α-PbO (P4/nmm), -0.8% uniaxial strain along [100] | rVV10 | calculated smallest direct gap: 1.988 eV; vs observed: unstrained PbO (P4/nmm): smallest direct gap 2.84 eV (300 K, optical absorption)
HfSnPt2Se8 (P2/m), -1.2% uniaxial strain along [100] | N12-SX | calculated smallest direct gap: 1.513 eV
GaAlBAs3 (P3m1), +3% biaxial strain in the (0001) plane, other dimensions held | LC-ωPBE | calculated smallest direct gap: 5.405 eV
Mg1 Se1 Te2 Zn2 (Imm2) | DFT-LDA | calculated smallest direct gap: 1.323 eV
Cd2 Cs1 P2 Rb1 (P4mm) | r2SCAN+D4+SOC | calculated smallest direct gap: 0.891 eV
As1 Ga4 P3 (P4̄3m) | vdW-DF3-opt2 | calculated smallest direct gap: 1.118 eV
AgMg2InO4 (I-42m) | HSE06 hybrid DFT | calculated smallest direct gap: 2.077 eV
monoclinic WO₃ (P2₁/c), uniaxial [010] strain of +2% | HSE06 hybrid DFT (remark: doubtful: the cells may differ in a second way, such as a distortion that only some of them made, so their differences needn't come from the stated change) | calculated smallest direct gap: 2.663 eV; vs observed: unstrained WO3 (P21/c): smallest direct gap 3.5 eV (direct optical gap, photoelectrochemical)
Br4 Li1 Y1 (C2/m) | HSE06+D3 | calculated smallest direct gap: 4.385 eV
Al5 As1 P1 Sb3 (Imm2), at 1 GPa | GW (G0W0@PBEsol) | calculated smallest direct gap: 1.545 eV
HfO2 (Pca21), -2% biaxial strain in the (001) plane | rMGGAC | calculated smallest direct gap: 5.158 eV; vs observed: unstrained HfO2 (phase not stated): smallest direct gap 5.9 eV
Al1 Mg2 Nb1 O6 (R3) | r2SCAN meta-GGA | calculated smallest direct gap: 4.374 eV